Simulation summary

Q: What does DFT (r2SCAN) give for trigonal Mo2Zn2Li2O9 (0001) (P-3c1)?
A: The ionisation energy is 8.01 eV.

Task: estimate the DFT (r2SCAN) result for trigonal Sc4TiGe2Nb2N10 (0001) (P-3m1).
Answer: surface energy per unit area 0.08 J/m^2

Task: estimate the r²SCAN+U result for Fe2CrVO6 (R3).
Answer: maximum magnetic moment on an individual atom 3.89 μB, magnetic polarization J 0.58 T and FM stabilisation energy against the most favourable competing order -157 meV per magnetic atom

Task: estimate the r²SCAN+rVV10 result for triclinic RbSbTe4 (P-1).
Answer: mean atomic volume 38.8 Å3/atom

Task: estimate the DFT (r2SCAN) result for orthorhombic Zr2HfO (210) (Pnna).
Answer: surface energy per unit area 1.86 J/m^2

Task: estimate the r²SCAN+rVV10 result for the (201) surface of Cs4Si4Te3Se7 (P213) (remark: perhaps lowered by a distortion).
Answer: surface energy per unit area 0.25 J/m^2

Task: estimate the DFT (r2SCAN) result for trigonal Bi2CaO6 (P-31m).
Answer: formation energy from the elements -1.48 eV per atom

Task: estimate the phonons at Γ and the response to a field (r²SCAN) result for tetragonal SnBe2GeP4 (I-4).
Answer: total (electronic + ionic) dielectric constant passed to AMSET 11.3 and effective polar phonon energy 42 meV

Q: What does full matrix elements in PBEsol, on HSE06's bands give for LiZrPtIn (F-43m) (carriers: holes)?
A: The μp (full-matrix-element calculation) is 41 cm²/Vs.

Q: What does DFT (r2SCAN) give for orthorhombic Ge13Se3 (001) (Pmma)?
A: The surface energy per unit area is 0.27 J/m^2.

Q: What does DFT (r2SCAN) give for the (131) surface of V2Cr2SiB6 (Cmmm) (no spin)?
A: The surface energy per unit area is 2.22 J/m^2.

Task: estimate the r²SCAN+U result for triclinic V2CuLi6O6F3 (P-1).
Answer: density 3.84 g cm⁻³ and E_compound − E_competing phases 91 meV/atom

Task: estimate the r²SCAN+rVV10 with independent particles and HSE06's gap result for orthorhombic Cd2AsI (Pmn21).
Answer: difference in optical absorption threshold between polarizations 1.15 eV, ion-clamped dielectric constant within the independent-particle approximation (IPA) 8.08, photovoltaic efficiency limit for an absorber thickness of 500 nm 14.9 % and α(589 nm) 5.77 per μm

Q: What does DFT (r2SCAN) give for NaLiC12 (Pmmm)?
A: The compression modulus is 146 GPa.

Task: estimate the r²SCAN+rVV10 with the gap of HSE06, with independent particles result for tetragonal digallium pentatelluride (I4/m).
Answer: extinction coefficient k of the film at 365 nm 3.20 and real part of the film's complex refractive index at 365 nm 3.16

Q: What does DFT (r2SCAN) give for orthorhombic lithium digermanate (Imm2)?
A: The shear modulus μ is 34 GPa and the elastic modulus is 86 GPa.

Task: estimate the DFT (r2SCAN) result for AuCu3-type In3Y (Pm-3m).
Answer: mean atomic volume 24.6 Å3/atom
When it is measured, the volume is 24.33 Å³/atom (diffraction).

Task: estimate the r²SCANh result for trigonal NbTaBaO6 (P3).
Answer: computed bandgap 5.31 eV

Q: What does DFT (r2SCAN) give for CsBi3Ge2As6O24 (P-3)?
A: The formation energy from the elements is -1.50 eV per atom.

Task: estimate the hybrid DFT (HSE06) result for hexagonal Rh2Al4O9 (P63/mcm).
Answer: mean atomic volume 9.5 Å3/atom

Q: What does DFT (r2SCAN) give for Co2GaAl (Fm-3m)?
A: The maximum magnetic moment on an individual atom is 0.70 μB, the magnetic polarization J is 0.00 T, the modulus of the electron spin polarization P(EF) is 0.00 % and the FM stabilisation energy against the most favourable competing order is -32 meV per magnetic atom.

Task: estimate the DFT (r2SCAN) result for MnFeS2 (P-3m1).
Answer: density 4.54 g cm⁻³, E_compound − E_competing phases 81 meV/atom, cohesive energy (E_coh) 4.20 eV per atom and electronic DOS g(EF) 0.37 per eV per atom

Q: What does r²SCAN+U give for monoclinic KNa2CaFe2P3O12 (C2/c)?
A: The maximum magnetic moment on an individual atom is 3.41 μB, the magnetic polarization J is 0.00 T and the FM stabilisation energy against the most favourable competing order is -3 meV per magnetic atom.

Q: What does r²SCAN, from the Fermi surface give for monoclinic Ni2GeSi (P21/m)?
A: The average plasma frequency is 5.28 eV.

Task: estimate the Boltzmann equation in r²SCAN, with Cd's mass set to 200.6 result for tetragonal CdAg2SiTe4 (I-4) (temperature: 300, mass of: Cd, mass: 200.6).
Answer: relative coherence contribution to the lattice thermal conductivity at 300 K (BTE, r2SCAN, one element's mass changed) 8.76 %, relative weight of four-phonon processes in the scattering of heat-conducting phonons at 300 K after changing the mass of one atomic species (r2SCAN Boltzmann transport) 27.4 %, mean free path above which phonons carry half of the heat at 300 K (Boltzmann transport equation, r²SCAN, altered mass for one element) 69.6 nm, lattice thermal conductivity along the a axis at 300 K from the Boltzmann transport equation in r2SCAN with the atomic mass of one element changed 0.95 W/mK, b-direction κph at 300 K from the Peierls–Boltzmann equation at the r²SCAN level, with one element assigned a different atomic mass 0.95 W/mK and phonon thermal conductivity in the c direction at 300 K from the BTE with r2SCAN force constants and one element assigned a different mass 1.01 W/mK

Task: estimate the r²SCAN+rVV10 result for triclinic Sn17Te7S24Cl20 (P1) (spin-unpolarized).
Answer: mean atomic volume 28.1 Å3/atom

Q: What does r²SCAN+rVV10 give for orthorhombic Bi4Ba3 (Fdd2)?
A: The total magnetic moment per atom is 0.00 μB per atom.

Q: What does derived from AMSET without the carriers' screening of phonons (r²SCAN's bands fitted to HSE06's, with spin-orbit coupling), and from the phonons' Boltzmann equation (r²SCAN) give for rhombohedral SnKSb (R3m) (temperature: 300)?
A: The peak n-type ZT at 600 K with the lattice thermal conductivity scaled from 300 K is 1.27.

Q: What does DFT-PBEsol give for tetragonal CuPd4H4 (I4/m)?
A: The mean atomic volume is 8.9 Å3/atom.

Task: estimate the DFT (r2SCAN) result for monoclinic CuAg2AsS4 (Pc).
Answer: κ_lat along the a axis at 300 K from the phonon Boltzmann equation in r2SCAN 0.46 W/mK, component of the lattice thermal conductivity tensor along b at 300 K (DFT-r2SCAN, BTE) 0.38 W/mK, c-axis lattice thermal conductivity at 300 K from the Boltzmann transport equation with r2SCAN 0.48 W/mK, mean free path above which phonons carry half of the heat at 300 K (Boltzmann transport, r²SCAN) 11.8 nm, isotope-pure κph at T = 300 K, averaged over directions (BTE, r2SCAN) 0.44 W/mK and four-phonon (4ph) share of scattering among the phonons responsible for heat transport at 300 K from the Peierls–Boltzmann equation in r2SCAN 28.0 %

Task: estimate the DFT (r2SCAN) result for monoclinic TiSc4C4 (C2/m).
Answer: shear modulus μ 84 GPa and elastic modulus 203 GPa

Task: estimate the hybrid DFT (HSE06) result for orthorhombic trizirconium tetranitride (Pnma).
Answer: total magnetic moment per atom 0.00 μB per atom